First-principles data

Compound & Space group & Case & Functional & Remark & Result & measured \\
\hline
Mg₂AuGaSe₄ & I4̄2m & at a pressure of 8 GPa & HSE06 & - & V/N 22.7 Å^3/atom & - \\
InGaAs2 & Cm & +1.5% biaxial strain in the (001) plane & HISS & - & calculated minimum direct band gap 0.987 eV; strain-induced change in total energy 4.483 meV atom⁻¹; ⟨σ∥⟩ (tension positive) 1.876 GPa & unstrained Ga0.5In0.5As (alloy, F-43m): band gap 0.81 eV \\
Ga₂AlN₃ & I4̄m2 & - & PET-OMAD-S (machine-learned potential) & - & V/N 11.1 Å^3/atom & - \\
LuScSe₂BrCl & Pmm2 & - & HSE06+D3 & - & wavenumber of the lowest-lying optical phonon at the Brillouin zone centre (negative if imaginary) 55.99 cm^-1 & - \\
ordered CdS₀.₂₅Se₀.₅Te₀.₂₅ & R3m & - & r2SCAN & - & wavenumber of the lowest-lying optical phonon at the Brillouin zone centre (negative if imaginary) 24.35 cm^-1 & - \\
CaAgSeBr & R3̄m & - & rVV10 & without LO-TO splitting & top zone-centre optical mode 228 cm^-1 & - \\
SrTiPt₂Ga & I4̄m2 & - & PBEsol & - & c33 181.7 GPa; c44 33.79 GPa; νH 0.387; polycrystalline P-wave velocity 3.845 km/s; polycrystalline transverse sound velocity 1.651 km/s; θD from the mean sound velocity 205.8 K & - \\
lutetium fluoride & P3̄m1 & - & HSE06+BSE & doubtful & binding energy of the first direct exciton 4.206 eV; spectral position of the lowest-energy bright exciton 5.667 eV; refractive index at λ = 589 nm from the Bethe–Salpeter equation 1.642 & LuF3 (Pnma): refractive index 1.525 (at 589 nm, only one index listed) \\
SrAg₂Se₂ & P3̄m1 & - & HSE06 & - & calculated minimum direct band gap 1.495 eV & - \\
BaAuBSe₃ & C2/m & at a pressure of 6 GPa & HSE06 & without LO-TO splitting & top zone-centre optical mode 799 cm^-1 & - \\
AlB2-type MgB2 & P6/mmm & -1.5% uniaxial strain along [11-20] & r2SCAN & - & DOS within ~0.2 eV of EF 0.215 states/eV per atom; ⟨vF⟩ 8.793 10⁵ m/s; strain-induced change in total energy 2.896 meV atom⁻¹; σ (uniaxial, tension positive) -6.594 GPa & - \\
MoNbAl₂ & P4/mmm & - & PET-OMat-S (machine-learned potential) & - & wavenumber of the lowest-lying optical phonon at the Brillouin zone centre (negative if imaginary) 184.7 cm^-1 & - \\
Ir₃Cu & P4/mmm & - & HSE06 & - & calculated electronic band gap 0.00 eV & - \\
FeZn₂Cu & P4/mmm & - & PET-OMat-S (machine-learned potential) & without LO-TO splitting & top zone-centre optical mode 243 cm^-1 & - \\
CdPb₃S₃Se & Pmmm & - & PBEsol & - & heat of formation -0.52 eV per atom & - \\
MgNi₂Ga & P4/mmm & - & HSE06 & - & heat of formation -0.35 eV per atom & - \\
MgGa₂Se₂Te₂ & C2 & (100)-plane biaxial strain: -1% & DD-RSH-CAM & - & calculated electronic band gap 2.65 eV & - \\
Hf₂GaC & R3̄m & uniaxial [112̄0] strain of -1.5% & HISS & - & DOS within ~0.2 eV of EF 0.217 states/eV per atom; ⟨vF⟩ 6.903 10⁵ m/s; strain-induced change in total energy 3.251 meV atom⁻¹; σ (uniaxial, tension positive) -4.315 GPa & - \\
LaGaGe & P6/mmm & - & HSE06 & doubtful: it includes the strain energy of another functional's geometry & heat of formation -0.81 eV per atom & - \\
fluorite ceria & - & - & PET-OMat-S+D3(BJ) (machine-learned potential) & without LO-TO splitting & top zone-centre optical mode 429 cm^-1 & highest zone-centre phonon 465 cm⁻¹ (fluorite) \\
TaWSe3Te & P3m1 & -1.5% biaxial strain in the (0001) plane & TASK & - & calculated electronic band gap 0.00 eV & - \\
TiHf₂S₄Se₂ & P3̄m1 & - & vdW-DF3-opt1 & - & calculated electronic band gap 0.00 eV & - \\
MgHg₂S₃ & Cmc2₁ & - & optB86b-vdW & - & reciprocal of the direction-averaged inverse hole effective mass 0.309 mₑ & - \\
ordered In₀.₂Ga₀.₂Al₀.₆As & Imm2 & - & r2SCAN & - & polycrystalline P-wave velocity 5.341 km/s; polycrystalline transverse sound velocity 3.056 km/s; θD from the mean sound velocity 351.0 K & - \\